DFT results

## karrooite (MgTi2O5), -1.6% biaxial strain in the (010) plane
PBEsol results
cell volume per atom: 11.1 A^3/atom
observed: unstrained MgTi2O5 (Cmcm): volume = 11.37 Å³/atom (diffraction)

## ScTaZn4 (P63mc)
PET-OMAD-S (machine-learned potential) results
cell volume per atom: 15.1 A^3/atom

## C4H4N8O2 (P21/c, #14), +2.4% uniaxial strain along [001]
MACE-MPA-0+D3(BJ) (machine-learned potential) results
cell volume per atom: 11.1 A^3/atom
observed: unstrained C4H4N8O2 (P21/c): volume = 10.03 Å³/atom (153 K, diffraction)

## BaSrRu2O6 (P63/mmc, #194), at 4 GPa
PBEsol results
cell volume per atom: 12.5 A^3/atom

## C22H12N2O2S (P-1), at 2 GPa
rVV10 results
cell volume per atom: 9.0 A^3/atom
observed: C22H12N2O2S (P-1) at ambient pressure: volume = 10.21 Å³/atom (173 K, diffraction)

## InGa2Al3As6 (P3m1, #156)
PET-OMat-S (machine-learned potential) results
cell volume per atom: 24.6 A^3/atom

## LaYSiN2O2 (P3m1, #156)
PBEsol results
cell volume per atom: 16.2 A^3/atom

## CaInCuS3 (Cmcm, #63)
BEEF-vdW results
cell volume per atom: 20.5 A^3/atom

## Zr4SnC2Se (P-6m2, #187), -0.75% biaxial strain in the (0001) plane
PBEsol results
cell volume per atom: 16.6 A^3/atom

## RhGe (P63mc, #186)
PBEsol results
cell volume per atom: 20.2 A^3/atom
observed: RhGe (Pnma): volume = 15.01 Å³/atom (diffraction)

## ZrNbC (P-3m1, #164), at 10 GPa
r2SCAN results
cell volume per atom: 14.8 A^3/atom

## gamma''-NbNi3, +2% uniaxial strain along [001]
r2SCAN results
cell volume per atom: 12.1 A^3/atom
observed: unstrained NbNi3 (I4/mmm): volume = 12.14 Å³/atom (diffraction)